Computed values

With MEAM (force field), we obtain for FePd8 intermetallic (space group I4/mmm) a bulk elastic modulus of 185 GPa. Calculations on the (001) surface of CoGa2 (space group Cmcm) (17.2 Å film) with HISS yield a calculated band gap of 0.0 eV. With DFT (PBEsol), we obtain for a neutral vacancy on the sulfur sublattice (V_S) (next to 1 Ca, 2 Pb and 3 Sr) in strontium calcium lead sulfide (Sr2CaPbS4) (space group P2/m) (32-atom host supercell) a calculated occupied-unoccupied gap of 0.913 eV. Calculations on boron at the gallium position (B_Ga) (site 2 of 2) in ordered Ga0.75Al0.25P0.5Sb0.5 (space group Cmm2) (1 in every 12 substituted) with HSE06 hybrid DFT (remark: doubtful: it includes the strain energy of another functional's geometry) yield a substitution energy E_sub of 1.6 eV. With EAM (force field), we obtain for a (001)-oriented surface of Pd4Au intermetallic (space group Immm) (20.8 Å thick film) a specific surface energy of 1.8 J/m^2. With sX-LDA, we obtain for sulfur at the selenium position (S_Se) (3-fold site) in a sheet of Bi2Se2Te (25% S substitution) a calculated maximum bandgap in the neighbourhood of the Fermi energy of 1.215 eV and a calculated occupied-unoccupied gap of 1.215 eV. Calculations on a (110)-oriented surface of Zr4NbZn5 intermetallic (space group P4/mmm) (9.5 Å thick film) with r2SCAN meta-GGA yield a specific surface energy of 1.7 J/m^2. With PET-OMat-S (machine-learned potential), we obtain for a neutral vacancy on the indium sublattice (V_In) in yttrium scandium indium nitride (YSc2InN) (space group P4/mmm) (30-atom cell, μi = μi(pure element)) a defect formation enthalpy ΔHf of 3.1 eV. With rev-vdW-DF2, we obtain for gold at the chromium position (Au_Cr) (4-fold site) in chromium carbide (Cr23C6) (space group Fm-3m) (1 in every 23 substituted) a density of states N(E) averaged over approximately EF ± 0.4 eV of 0.899 states/eV per atom. Calculations on Ba3AuAg3 intermetallic (space group C2/m) with optB88-vdW (remark: doubtful: it includes the strain energy of another functional's geometry) yield an E_f of -0.5 eV atom⁻¹. With DD-RSH-CAM, we obtain for silver at the vanadium position (Ag_V) in B-V2O5 (1 in every 8 substituted) a calculated occupied-unoccupied gap of 1.555 eV. Calculations on a neutral O vacancy (4-fold site) in Sr3Sc2Cu2O5Se2 (space group I4/mmm) (28-atom cell) with HSE06 hybrid DFT yield a calculated maximum bandgap in the neighbourhood of the Fermi energy of 1.110 eV and a calculated occupied-unoccupied gap of 1.110 eV. As measured, undoped Sr3Sc2Cu2O5Se2 (I4/mmm) has a band gap of 2.9 eV. With PBEsol+DMFT, we obtain for ZrNbW4Cr2N4 (space group I4mm) a largest long-lived d-shell local moment in the paramagnetic state of 0.100 Bohr magnetons, a maximum equal-time d-shell moment of 1.808 Bohr magnetons and a quasiparticle mass enhancement of 1.056. Calculations on ordered PbS0.25Se0.5Te0.25 (space group P4/mmm) with PET-MAD-S 1.6 (machine-learned potential) yield a volume per atom of 30 A^3/atom. Calculations on lutetium aluminum lanthanum oxide (LuAlLa6O2) (space group Pmma) with MACE-MPA-0 (machine-learned potential) yield an isotropic shear modulus μ (Hill approximation) of 32.68 GPa, a VRH-averaged elastic modulus E of 82.82 GPa, a maximum phonon frequency at Γ (simulation cell) of 301.9 cm-1, a Poisson's ratio from the Hill-averaged bulk and shear moduli of 0.267, a polycrystalline longitudinal sound velocity of 3.921 km/s and an aggregate shear-wave velocity VS of 2.210 km/s. With DFT-LDA, we obtain for a (100)-oriented surface of TaCo5 intermetallic (space group Cmmm) (7.1 Å thick film) (remark: doubtful: it includes the strain energy of another functional's geometry) a specific surface energy of 3.7 J/m^2. Calculations on Ta3Nb3Pt2 (space group R32) with r2SCAN meta-GGA yield a length of lattice vector a of 7.304 Å and a lattice parameter c of 8.964 Å. With SOGGA, we obtain for MnAgCuAl intermetallic (space group F-43m) (remark: doubtful) a density of states N(E) averaged over approximately EF ± 0.4 eV of 0.348 states/eV per atom and an electron spin polarization in an energy window around EF of -21.77 %. Calculations on TlCrVI6 (space group P312) with DFT (PBEsol) yield a C44 of 9.33 GPa, a largest atomic spin magnetic moment of 3.239 Bohr magnetons, a Poisson's ratio from the Hill-averaged bulk and shear moduli of 0.294, a polycrystalline longitudinal sound velocity of 2.353 km/s, an aggregate shear-wave velocity VS of 1.270 km/s and a Debye temperature from elastic constants of 127.5 K. Calculations on a neutral scandium-on-yttrium antisite (Sc_Y) (site 1 of 2) in yttrium scandium indium nitride (Y2Sc2In3N7) (space group R3m) (42-atom host supercell) with r2SCAN meta-GGA yield a mean outward NN displacement Δr around the defect of -0.079 Å and a largest displacement magnitude among host-lattice atoms of 0.080 Å. With r2SCAN meta-GGA, we obtain for platinum at the iridium position (Pt_Ir) in IrCo5Al2 intermetallic (space group Amm2) (1 in every 4 substituted) (remark: doubtful: the cells may differ in a second way, such as a distortion that only some of them made, so their differences needn't come from the stated change) a density of states N(E) averaged over approximately EF ± 0.4 eV of 0.821 states/eV per atom, an electron spin polarization in an energy window around EF of -65.23 %, a total magnetic moment per cell of 33.49 Bohr magnetons and a largest atomic spin magnetic moment of 1.904 Bohr magnetons. Calculations on Ta5RhPt4 (space group P4/mmm) with BLYP (remark: doubtful: it includes the strain energy of another functional's geometry) yield an E_f of -0.5 eV atom⁻¹. With r2SCAN meta-GGA, we obtain for a neutral Sb-on-As antisite (site 2 of 2) in Ga3Al4As2Sb5 (space group P1) (28-atom cell) a mean outward NN displacement Δr around the defect of 0.139 Å and a largest displacement magnitude among host-lattice atoms of 0.172 Å. Calculations on a sheet of CdSn2O2Br2 (space group C2/m) (3 layers) with HSE12s yield a calculated band gap of 2.8 eV. Calculations on rhodium at the zinc position (Rh_Zn) in β-ZnMoO4 (1 in every 4 substituted) with r2SCAN+D3(BJ) yield a total magnetic moment per cell of 1 Bohr magnetons and a largest atomic spin magnetic moment of 0.313 Bohr magnetons. With vdW-DF3-opt2, we obtain for NaCl-type CuO a Poisson's ratio from the Hill-averaged bulk and shear moduli of 0.412, a polycrystalline longitudinal sound velocity of 5.893 km/s, an aggregate shear-wave velocity VS of 2.276 km/s and a Debye temperature from elastic constants of 365.4 K. Measurements on CuO (C2/c) find a Poisson's ratio of 0.31 (polycrystal, measured elastic data extrapolated to full density) and a Debye temperature of 390 K (calorimetric, low-temperature heat capacity). Calculations on a free-standing 2D crystal of nickel copper sulfide (NiCuS4) (space group C2/c) (2L) with HISS yield a calculated band gap of 0.0 eV. With DFT (PBEsol), we obtain for Ir substituting for Nb (6-fold site) in Ba5Nb4O15 (space group P-3m1) (1 in 4) a substitution energy E_sub of 7.7 eV. With DFT-LDA, we obtain for the ordered Mg0.5Cd0.5Te(010) surface (space group C2/m) (4.2 Å thick film) a calculated band gap of 1.0 eV. With DFT (PBEsol), we obtain for Cs3Rb2AuBiSb (space group R3m) an electron band mass of 0.17 m0. With DFT (PBEsol), we obtain for a (110)-oriented surface of Sc8RuCu2 intermetallic (space group C2/m) (8.9 Å thick film) a density of states N(E) averaged over approximately EF ± 0.2 eV of 1.197 states/eV per atom. Calculations on a neutral vacancy on the silicon sublattice (V_Si) (next to 3 Hf and 6 Pd) in hafnium palladium silicide (HfPdSi) (space group P31m) (27-atom cell, μi = μi(pure element)) with MACE-MPA-0 (machine-learned potential) yield a defect formation enthalpy ΔHf of 1.7 eV.